Calculated properties

rVV10 predicts that geikielite (MgTiO3) [R-3] has an energy of formation of -3.18 eV/atom. In experiments on it, the formation enthalpy is -1570 kJ/mol (298 K, Kubaschewski's thermochemical tables).
BLYP gives B2 ScPt [Pm-3m] an energy of formation of -1.35 eV/atom. Measurements on it find a formation enthalpy of -209.6 kJ/mol.
revPBE+D3 predicts that NaSi3BO8 [P-1] has a lattice constant a of 6.843 Å, a lattice constant b of 7.207 Å, a lattice constant c of 7.461 Å, a cell angle α of 115.68 degrees, a cell angle β of 100.62 degrees and a cell angle γ of 106.69 degrees. When it is measured, a = 7.839, b = 12.373, c = 6.807 Å (triclinic feldspar, B ordered in T1o, single crystal, 300 K, C-1 setting, single-crystal X-ray diffraction, on the paper's own axes).
optB88-vdW gives monoclinic NaSmP2S6 [P21/c] a volume of 22.0 Å³/atom. In the lab, it shows a volume of 21.80 Å³/atom (diffraction).
r2SCAN, at 300 K with vibrations gives beta′-CuZn a volume of 12.7 Å³/atom. Experimentally, it has a volume of 12.77 Å³/atom (diffraction).
r2SCAN0 gives galena (lead monosulfide) an energy of formation of -0.66 eV/atom. In experiments on it, the formation enthalpy is -100.4 kJ/mol (298 K).
rev-vdW-DF2 gives orthorhombic magnesium ferrite (MgFe2O4) [Imma] a lattice constant a of 5.871 Å, a lattice constant b of 5.969 Å and a lattice constant c of 8.282 Å.
rev-vdW-DF2 gives AlB2-type hafnium diboride [P6/mmm] a bulk modulus of 258 GPa. Measurements on it find a bulk modulus of 282 GPa (powder, radial X-ray diffraction under pressure).
r2SCAN+D3 predicts that tetragonal lanthanum copper oxysulfide (LaCuOS) [P4/nmm] has a calculated band gap of 1.92 eV. Experiment gives it a band gap of 3.1 eV (ZrCuSiAs type, direct).
B3LYP gives monoclinic lithium azide (LiN3) [C2/m] an energy of formation of -0.03 eV/atom. When it is measured, the formation enthalpy is 10.8 kJ/mol (298 K).
revPBE+D3 predicts that monoclinic potassium metasilicate (K2SiO3) [P21/c] has a volume of 16.9 Å³/atom. Measurements on it find a volume of 16.80 Å³/atom (diffraction).
LDA gives CrBr3 [R-3] an energy of formation of -0.69 eV/atom. In the lab, it shows a formation enthalpy of -1.121 eV/atom (298.15 K).
RPBE gives zinc-blende InAs [F-43m] a TO phonon at Γ of 193 cm⁻¹. Experiment gives it a zone-centre TO phonon of 217 cm⁻¹ (bulk).
OFR2 gives B2 IrAl [Pm-3m] a lattice constant a of 2.989 Å. In experiments on it, a = 2.977 Å (B2).
r2SCAN+D3 gives PrLuSe3 [Cmcm] an energy of formation of -2.19 eV/atom.
LDA gives Ba(N3)2 [P21/m] an electronic permittivity of 3.31.